Task: estimate the PBE result for SrCdF4 (R-3m).
Answer: calculated widest gap near the Fermi level 4.204 eV and calculated gap between filled and empty levels 4.204 eV

Q: What does LDA give for Cd substituting for In in a sheet of InTe (1 in 18)?
A: The calculated widest gap near the Fermi level is 1.230 eV and the calculated gap between filled and empty levels is 0.000 eV.

Q: What does HSE06@PBE give for BaSrF4 (No. 31)?
A: The calculated widest gap near the Fermi level is 8.858 eV and the calculated gap between filled and empty levels is 8.858 eV.

Task: estimate the HSE06@PBE result for a neutral S-on-Se antisite (site 2 of 2) in Zn2SSe (P3m1) (32-atom cell).
Answer: calculated widest gap near the Fermi level 2.377 eV and calculated gap between filled and empty levels 2.377 eV

Task: estimate the HSE06 result for nitrogen substituting for oxygen (NO) (site 1 of 8) in HfTi3O8 (No. 8) (1 in every 24 substituted) (remark: doubtful).
Answer: calculated widest gap near the Fermi level 2.117 eV

Task: estimate the r2SCAN result for a neutral vacant scandium site (VSc) (site 1 of 2) in Sc4AlN5 (No. 12) (30 atoms/cell) (remark: doubtful: the moment doesn't fit the electron count, so bands are partly filled on this k-mesh).
Answer: calculated widest gap near the Fermi level 1.133 eV and calculated gap between filled and empty levels 0.000 eV

Q: What does revPBE give for germanium substituting for gallium (GeGa) in GaAlO3 (No. 161) (1 in every 8 substituted)?
A: The calculated widest gap near the Fermi level is 3.005 eV and the calculated gap between filled and empty levels is 0.000 eV.
In the lab, GaAlO3 (alloy, R-3c) shows a band gap of 6.45 eV (film, XPS energy-loss onset).

Q: What does HSEsol give for W3MoS5Se3 (No. 8)?
A: The calculated widest gap near the Fermi level is 1.283 eV and the calculated gap between filled and empty levels is 1.283 eV.